Formula & Symmetry & System & Functional & Remark & Calculated energy gap [eV] & experiment \\
\hline
Mg2YVO6 & Cc & - & GGA-PBE & - & 2.21 & Mg2YVO6 (double perovskite): optical gap 2.9 eV \\
spinel MnIn$_{2}$O$_{4}$ & - & (001) in-plane biaxial strain of -0.75% & HSE06 hybrid DFT & - & 2.12 & - \\
Na2CO3 & C2/m & -0.75% biaxial strain in the (001) plane & PBE0@PBE & - & 6.47 & - \\
La$_{4}$PbSb$_{2}$ & I$\bar{4}$2d & +2.4% (001) biaxial strain, out-of-plane dimension fixed & RPBE & - & 0.00 & - \\
TiTaCo$_{2}$Si$_{2}$ & P2$_{1}$/m & - & r2SCAN meta-GGA & - & 0.00 & - \\
CsCl-type CaHg & - & - & GGA-PBEsol & - & 0.00 & band gap 0 eV (B2 (CsCl type), a metal, no gap) \\
K$_{2}$Te$_{3}$ & Pnma & (001) in-plane biaxial strain of +2.25% & GGA-PBE & doubtful: the k-points may have missed a band edge, or a crossing of bands & 0.64 & - \\
CrNbCSi & R3m & - & GGA-PBE & - & 0.00 & - \\
cubic CsPbBr$_{3}$ & - & - & GW (G0W0@PBE) & - & 2.58 & - \\
HfBiCl & - & isolated sheet, ε$_{biax}$ = +2% in plane & GGA-PBE & - & 0.00 & - \\
HfW$_{2}$MoO$_{8}$ & P2/m & - & r2SCAN meta-GGA & - & 0.00 & - \\
CoCu$_{2}$Ti & P4mm & - & WC & - & 0.00 & - \\
CdCl$_{2}$ & R$\bar{3}$m & +3% (0001) biaxial strain, out-of-plane dimension fixed & HSE06@PBE & - & 4.55 & unstrained CdCl2 (R-3m): band gap 6.4 eV (single crystal, near-normal-incidence reflectance) \\
normal spinel MgGa$_{2}$O$_{4}$ & - & 1.5 GPa & HSE06@PBE & - & 5.08 & - \\
ordered Ge$_{0.375}$Si$_{0.625}$ & P3m1 & - & HSE06 hybrid DFT & - & 0.97 & - \\
ordered Mg$_{0.5}$Cd$_{0.5}$S & R3m & - & HSE06@PBE & - & 2.76 & - \\
η2-AlCu & - & (100) in-plane biaxial strain of +0.8% & r2SCAN meta-GGA & - & 0.00 & unstrained AlCu (C2/m): band gap 0 eV (metallic, no gap) \\
Mg3S2Se & I-4m2 & - & HSE06@PBE & - & 3.93 & - \\
BaCaC2O6 & R-3m & - & WC & - & 4.27 & - \\
8H-SiC & P6$_{3}$mc & - & GLLB-SC & - & 3.06 & band gap 2.86 eV (8H, indirect, exciton gap) \\
PbO & - & isolated sheet & GGA-PBEsol & - & 2.64 & - \\
211 MAX phase Nb$_{2}$AlC & - & (11$\bar{2}$0) in-plane biaxial strain of +2% & r2SCAN meta-GGA & - & 0.00 & unstrained Nb2AlC (P63/mmc): band gap 0 eV (a metal, no gap) \\
HfZrSi$_{2}$O$_{8}$ & I$\bar{4}$m2 & +3% (001) biaxial strain, out-of-plane dimension fixed & PBE0@PBE & - & 7.53 & - \\
MgPbGe$_{2}$N$_{4}$ & Cm & 2.5 GPa & HSE06@PBE & - & 2.02 & - \\